crystal	symmetry	system	functional	remark	result	observed
Hg$_2$PCl$_2$	C2/m, monoclinic	Hg-site Ag (next to 1 Cl and 1 P), sublattice concentration 1/12	DFT (PBEsol)	-	calculated largest energy gap near the Fermi level 1.015 eV; calculated occupied-unoccupied gap 0.000 eV	-
SnGe$_4$Se$_3$Te$_2$	Cm, monoclinic	-	HSE06 hybrid DFT	-	calculated largest energy gap near the Fermi level 0.489 eV; calculated occupied-unoccupied gap 0.489 eV	-
Pb$_3$Sn$_2$S$_3$Te$_2$	Cm, monoclinic	neutral Sn-site vacancy (next to 4 S and 2 Te), calculated in a cell of 30 atoms	B1WC	doubtful	calculated largest energy gap near the Fermi level 0.789 eV	-
orthorhombic barium orthosilicate	Pnma, orthorhombic	Si-site Cr, sublattice concentration 1/4	DFT (PBEsol)	doubtful	calculated largest energy gap near the Fermi level 2.499 eV	-
Y$_3$CuGeS$_7$	P6$_3$, hexagonal	-	DFT-LDA	-	calculated largest energy gap near the Fermi level 1.815 eV; calculated occupied-unoccupied gap 1.815 eV	band gap = 2.12 eV (hexagonal, approximate value)
Zn4HfSnO8	P2/m	-	RS-DDH	-	calculated largest energy gap near the Fermi level 4.045 eV; calculated occupied-unoccupied gap 4.045 eV	-
SnZnO$_2$	Pm, monoclinic	-	DSH	-	calculated largest energy gap near the Fermi level 2.163 eV; calculated occupied-unoccupied gap 2.163 eV	-
SnGe$_2$STe$_2$	P3m1, trigonal	Ge-site Al (next to 3 S and 3 Te), sublattice concentration 1/8	N12	-	calculated largest energy gap near the Fermi level 0.516 eV; calculated occupied-unoccupied gap 0.000 eV	-
YSc$_4$In$_3$N$_8$	Cm, monoclinic	-	DD-RSH-CAM	-	calculated largest energy gap near the Fermi level 2.711 eV; calculated occupied-unoccupied gap 2.711 eV	-
CdZn4S5	Cm	-	HSE06 hybrid DFT	-	calculated largest energy gap near the Fermi level 2.910 eV; calculated occupied-unoccupied gap 2.910 eV	CdZn4S5 (alloy, F-43m): band gap = 3.25 eV (film, 190 nm, optical absorption)
SnGeTe$_2$	Cm, monoclinic	-	PBE0-1/3+SOC	doubtful: the k-mesh, or the interpolation on it, may be too coarse	calculated largest energy gap near the Fermi level 1.292 eV; calculated occupied-unoccupied gap 1.292 eV	-
HfAsO4F	C2/m	neutral As vacancy, 28-atom cell	B3LYP	-	calculated largest energy gap near the Fermi level 3.128 eV; calculated occupied-unoccupied gap 3.128 eV; total spin magnetic moment of the cell 1 Bohr magnetons; max. atomic spin moment m$_s$ 0.834 Bohr magnetons	-
Pb$_4$Sn$_2$S$_3$Se$_3$	P1, triclinic	-	HSE06 hybrid DFT	-	calculated largest energy gap near the Fermi level 0.378 eV; calculated occupied-unoccupied gap 0.378 eV	-
K$_5$HBr$_4$	I4/mmm, tetragonal	K-site Rb (next to 6 Br), sublattice concentration 1/15	HSE06 hybrid DFT	-	calculated largest energy gap near the Fermi level 4.136 eV; calculated occupied-unoccupied gap 4.136 eV	-
Rb$_2$CaCdF$_6$	Fm-3m, cubic	neutral interstitial He, calculated in a cell of 40 atoms	AM05	-	calculated largest energy gap near the Fermi level 5.144 eV; calculated occupied-unoccupied gap 5.144 eV	-
Sc$_3$In$_2$GaN$_6$	Pm, monoclinic	-	HSE03	-	calculated largest energy gap near the Fermi level 1.799 eV; calculated occupied-unoccupied gap 1.799 eV	-
CsLiZrF$_6$	P312, trigonal	neutral interstitial O, calculated in a cell of 27 atoms	PBE0	-	calculated largest energy gap near the Fermi level 6.896 eV; calculated occupied-unoccupied gap 6.896 eV	-
MgCd$_2$Zn$_4$S$_7$	Cm, monoclinic	-	HSE06 hybrid DFT	-	calculated largest energy gap near the Fermi level 2.967 eV; calculated occupied-unoccupied gap 2.967 eV	-
ScBr$_2$I	C2/m, monoclinic	-	HISS	-	calculated largest energy gap near the Fermi level 4.085 eV; calculated occupied-unoccupied gap 4.085 eV	-
SrBi$_2$O$_6$	P-31m, trigonal	Bi-site vanadium, sublattice concentration 1/6	DD-PBE0	-	calculated largest energy gap near the Fermi level 3.508 eV; calculated occupied-unoccupied gap 3.508 eV	undoped SrBi2O6 (PbSb2O6 type, P-31m): band gap = 1.93 eV
In$_3$Ga$_3$As$_5$Sb	Pmm2, orthorhombic	-	HSE06 hybrid DFT	-	calculated largest energy gap near the Fermi level 0.371 eV; calculated occupied-unoccupied gap 0.371 eV	-
In$_2$Ga$_3$N$_5$	I-4m2, tetragonal	N-site P (site 2 of 3), sublattice concentration 1/25	HSE06 hybrid DFT	-	calculated largest energy gap near the Fermi level 1.380 eV; calculated occupied-unoccupied gap 1.380 eV	In2Ga3N5 (alloy, P63mc): band gap = 2.05 eV (film, optical transmission)
SrHfO3	R-3	-	evGW0@r2SCAN	-	calculated largest energy gap near the Fermi level 6.342 eV; calculated occupied-unoccupied gap 6.342 eV	SrHfO3 (cubic perovskite, Pm-3m): band gap = 6.1 eV
chalcopyrite ZnSiAs2	I-42d	Hg substituting for Zn, 1 in 16	AM05	-	calculated largest energy gap near the Fermi level 1.169 eV; calculated occupied-unoccupied gap 1.169 eV	undoped ZnSiAs2 (chalcopyrite, I-42d): band gap = 1.7 eV (300 K, direct)